Compound & Symmetry & System & observed & Method & Remark & Result \\
\hline
HfCu4In & F-43m & (111) surface & - & r2SCAN & - & chlorine adsorption energy E$_{ads}$ using this trial's XC functional -1.39 eV; OH adsorption energy with the functional used in this calculation -0.76 eV; adsorption energy difference (Cl minus OH) calculated with the trial's exchange-correlation functional -0.63 eV \\
Si(NH)–O–Si(NH) dimer capped with H$_{3}$CO (left) and CN (right) under +1.5% strain & - & - & - & Quantum ESPRESSO (PBE, equivalent core) & - & O(1s) core-electron binding energy shift 0.19 eV \\
Nb4Li3RbO8 & P-3m1 & - & - & r2SCAN & - & formation energy -2.48 eV/atom \\
Cu$_{2}$O doped to 10^15 cm⁻³ with magnesium and grown at 600 °C with the anion chemical potential a fraction 1 of the way from the anion-poor to the anion-rich limit & - & - & - & VASP (PBEsol with hybrid band edges) & - & log10 of the compensating charge density in cm⁻³ 18.15 \\
CuAlSeS & Pmc2$_{1}$, no. 26 & - & - & HSE06 & - & calculated smallest valence-to-conduction band separation at the same k-point 2.67 eV \\
BaAl$_{2}$Se$_{4}$ & Cccm, no. 66 & - & BaAl2Se4 (P4/nnc): density = 4.18 g/cm³ (directly measured density) & r2SCAN & - & ρ$_{calc}$ 4.11 g/cc; ΔE vs. competing phases -64 meV/atom; atomisation energy per atom 4.29 eV/atom \\
Cu$_{3}$PS$_{4}$ & I$\bar{4}$2m, no. 121 & - & Cu3PS4 (Pmn21): volume = 17.52 Å³/atom (diffraction) & r²SCAN+rVV10 & - & cell volume per atom 16.9 Å³ per atom \\
AlSb doped to 10^18.9 cm⁻³ with zinc and grown at 525 °C in 10^−2.5 bar of hydrogen with the anion chemical potential a fraction 0.5 of the way from the anion-poor to the anion-rich limit & - & - & - & our DFT code (r²SCAN) & an upper limit & log10 of the compensating charge density in cm⁻³ 12 \\